{"formula": "vacancy-ordered double perovskite cesium tellurium iodide", "xc": "r2SCAN+rVV10", "computed E_gap [eV]": 1.46, "observed": "band gap 1.5 eV (indirect)"}
{"formula": "Li2PbSe3", "sg": "Cmc21", "xc": "r2SCAN+rVV10", "computed E_gap [eV]": 1.03}
{"formula": "LiScSb4O8", "sg": "P-4b2", "xc": "HSE06 hybrid DFT", "computed E_gap [eV]": 3.45}
{"formula": "KGeSb", "sg": "R3m, rhombohedral", "xc": "HSEsol", "computed E_gap [eV]": 0.84}
{"formula": "ZnBe2Se2S", "sg": "Imm2", "xc": "G0W0 with spin-orbit coupling", "computed E_gap [eV]": 4.25}
{"formula": "CaCeAs2", "sg": "R-3m", "xc": "HSE06 hybrid DFT", "computed E_gap [eV]": 1.10}
{"formula": "Mo3O8", "sg": "Cmmm, orthorhombic", "xc": "r2SCAN meta-GGA", "computed E_gap [eV]": 0.00}
{"formula": "V2W3O14", "sg": "P2_1/m, monoclinic", "xc": "r2SCAN+U", "computed E_gap [eV]": 1.66}
{"formula": "TiPt7BeSi", "sg": "I4mm, tetragonal", "xc": "r2SCAN meta-GGA", "computed E_gap [eV]": 0.00}
{"formula": "arsenopyrite-type RuAsS", "xc": "HSE06 hybrid DFT", "computed E_gap [eV]": 1.59, "observed": "optical gap 1.2 eV (arsenopyrite type, 298 K, approximate, diffuse reflectance)"}
{"formula": "KInSb3P", "sg": "Pnma, orthorhombic", "xc": "HSE06 hybrid DFT", "computed E_gap [eV]": 0.92}
{"formula": "ThNi2Sn2", "sg": "P4/nmm", "xc": "r2SCAN+rVV10", "computed E_gap [eV]": 0.00}
{"formula": "Zn2AlPSe2", "sg": "Cmc21", "xc": "DD-RSH-CAM with spin-orbit coupling", "computed E_gap [eV]": 3.43}
{"formula": "Mg4CuAg3Sb4", "sg": "I-4c2", "xc": "HSE06 hybrid DFT", "computed E_gap [eV]": 0.32}
{"formula": "Ge2B2O7", "sg": "C2/m, monoclinic", "xc": "HSE06 hybrid DFT", "computed E_gap [eV]": 4.80}
{"formula": "LiBiGeS4", "sg": "P4/nnc, tetragonal", "xc": "DD-RSH-CAM with spin-orbit coupling", "computed E_gap [eV]": 2.15}
{"formula": "InGa12AlN14", "sg": "Pmc2_1, orthorhombic", "xc": "r2SCAN meta-GGA", "computed E_gap [eV]": 2.14}
{"formula": "RbLiSi2Te3", "sg": "R3c, rhombohedral", "xc": "HSE06 hybrid DFT", "computed E_gap [eV]": 1.94}
{"formula": "ordered GeSe0.75S0.25", "sg": "R3m, rhombohedral", "xc": "r2SCAN+rVV10", "computed E_gap [eV]": 0.28, "observed": "GeSe0.75S0.25 (alloy, Pnma): band gap 1.27 eV (nanostructure, diffuse reflectance)"}
{"formula": "AuGa5Te8", "sg": "P-42m, tetragonal", "xc": "HSE06 hybrid DFT", "computed E_gap [eV]": 0.92}
{"formula": "delafossite silver indium oxide", "xc": "r2SCAN meta-GGA", "computed E_gap [eV]": 0.73, "observed": "band gap 2.05 eV (3-layer polytype, powder, diffuse reflectance)"}
{"formula": "Sc2RuSn", "sg": "Fm-3m, cubic", "xc": "r2SCAN meta-GGA", "computed E_gap [eV]": 0.00}
{"formula": "KNaCl2", "sg": "R-3m", "xc": "HSE06 hybrid DFT", "computed E_gap [eV]": 6.54}
{"formula": "InSbSe", "sg": "P2/m, monoclinic", "xc": "HSE06 hybrid DFT", "computed E_gap [eV]": 0.45}
{"formula": "Bi2OSe2", "sg": "P4/nmm, tetragonal", "xc": "HSE06 hybrid DFT", "computed E_gap [eV]": 1.11}
{"formula": "W3ReC4", "sg": "P-6m2, hexagonal", "xc": "r2SCAN meta-GGA", "computed E_gap [eV]": 0.00}
{"formula": "Cs2HgZn2GeTe6", "sg": "C2/c, monoclinic", "xc": "HSE06 hybrid DFT", "computed E_gap [eV]": 1.28}
{"formula": "MoSb2O6", "sg": "P-1, triclinic", "xc": "an optimally tuned hybrid with spin-orbit coupling", "computed E_gap [eV]": 2.62}
{"formula": "La2BeO4", "sg": "P2_1/c, monoclinic", "xc": "HSE06 hybrid DFT", "computed E_gap [eV]": 5.55}
{"formula": "Na4ZnO3", "sg": "Cc, monoclinic", "xc": "HSE06 hybrid DFT", "computed E_gap [eV]": 2.79}
{"formula": "Ba2HgS3", "sg": "Pnma, orthorhombic", "xc": "HSE06 hybrid DFT", "computed E_gap [eV]": 2.32}
{"formula": "tin disulfide", "sg": "R-3m, rhombohedral", "xc": "TASK", "computed E_gap [eV]": 2.15, "observed": "SnS2 (P-3m1): band gap 2.1 eV (n-type)"}